Simulation summary

Li2PtH6 (space group Fm-3m), (111) surface, 3.8 Å film by GLLB-SC -> theoretical smallest direct gap 6.901 eV
In4AlAs5 (space group I-4) by DFT-HSE06 -> theoretical smallest direct gap 0.850 eV
(11-20)-oriented MgPbSnSe3 surface (space group P3m1), film thickness 8.3 Å by DFT-r2SCAN -> theoretical smallest direct gap 1.801 eV
InRhBr6 (space group C2) by HSE06+D3 -> theoretical smallest direct gap 3.199 eV
(11-20)-oriented SrAuBi surface (space group P6_3mc), film thickness 7.2 Å by DFT-HSE06 -> theoretical smallest direct gap 0.201 eV
(100)-oriented PbSn4S5 surface (space group I4), film thickness 13.7 Å by DFT (LDA) -> theoretical smallest direct gap 0.777 eV
In6HgTe4 (space group P-1), (110) surface, 4.0 Å film by HSE12 -> theoretical smallest direct gap 1.425 eV
(110)-oriented Sr2V2O7 surface (space group C2/m), film thickness 11.8 Å by HISS+SOC -> theoretical smallest direct gap 5.883 eV [lab value: bulk Sr2V2O7 (P-1): band gap 2.97 eV (powder, UV-visible absorption edge)]
(11-20)-oriented InAlSe2 surface (space group R3m), film thickness 9.3 Å by HISS -> theoretical smallest direct gap 1.305 eV
(010)-oriented Cu2O3 surface (space group Fdd2), film thickness 11.9 Å by DFT-HSE06 -> theoretical smallest direct gap 1.572 eV
RbHgF2Br (space group P2_1/m) by DFT-HSE06 -> theoretical smallest direct gap 3.869 eV
Sn2SSe3 (space group Cm), two-dimensional (2D) nanosheet, 1-layer-thick film by PBEsol+D3 -> theoretical smallest direct gap 0.980 eV
Ge6TeSe5 (space group Cm), (010) surface, 5.9 Å film by DFT-r2SCAN -> theoretical smallest direct gap 1.360 eV
(11-20)-oriented CsRhSe2 surface (space group R3m), film thickness 7.8 Å by DFT (LDA) -> theoretical smallest direct gap 0.399 eV
Sn5S6 (space group C2/m) by DFT-PBEsol -> theoretical smallest direct gap 0.492 eV
LiScIrSb (space group F-43m) by vdW-DF-C09 -> theoretical smallest direct gap 0.899 eV
WSTe (space group Pm), two-dimensional (2D) nanosheet, 1-layer-thick film by HSE06+D3 -> theoretical smallest direct gap 1.813 eV, hole mass (harmonic mean over directions) 0.407 m_e
(100)-oriented LuScO3 surface (space group Pnma), film thickness 11.3 Å by DFT-HSE06 -> theoretical smallest direct gap 4.625 eV
(010)-oriented Pb3Sn2S2Te3 surface (space group Cm), film thickness 6.5 Å by DFT-HSE06 -> theoretical smallest direct gap 0.887 eV
TiMo2S3Se3 (space group Cm), two-dimensional (2D) nanosheet, 1-layer-thick film by HSE06+D3 -> theoretical smallest direct gap 0.893 eV
(10-10)-oriented SrSiV2O8 surface (space group P-3), film thickness 9.2 Å by BEEF-vdW -> theoretical smallest direct gap 2.834 eV
BeAg2I4 (space group I-42m), (101) surface, 5.6 Å film by HISS -> theoretical smallest direct gap 4.413 eV
Sr4O3F2 (space group C2/m), (010) surface, 7.2 Å film by HSEsol -> theoretical smallest direct gap 3.110 eV
zinc-blende BePo (space group F-43m), (110) surface, 6.2 Å film by HISS+SOC -> theoretical smallest direct gap 2.484 eV
Cd4HgSeTe4 (space group Cm), (010) surface, 4.5 Å film by DFT-HSE06 -> theoretical smallest direct gap 2.527 eV
In3Ga2As3Sb2 (space group Imm2) by DFT-HSE06 -> theoretical smallest direct gap 0.201 eV
Zn2OS (space group I-42d), (110) surface, 8.7 Å film by WC -> theoretical smallest direct gap 1.797 eV
(101)-oriented Tl2PtCl4Br2 surface (space group I4/mmm), film thickness 11.4 Å by DFT-HSE06 -> theoretical smallest direct gap 2.814 eV
(110)-oriented CsTiSeS2 surface (space group P-1), film thickness 3.4 Å by HSEsol (remark: doubtful: the k-mesh, or the interpolation on it, may be too coarse) -> theoretical smallest direct gap 0.485 eV
RbAlO2 (space group I-42d) by DFT-PBEsol -> theoretical smallest direct gap 3.940 eV
(11-20)-oriented SrGeF6 surface (space group R-3m), film thickness 3.6 Å by optB88-vdW -> theoretical smallest direct gap 5.701 eV
(100)-oriented BeZnS2 surface (space group Pna2_1), film thickness 12.4 Å by DFT-HSE06 -> theoretical smallest direct gap 4.310 eV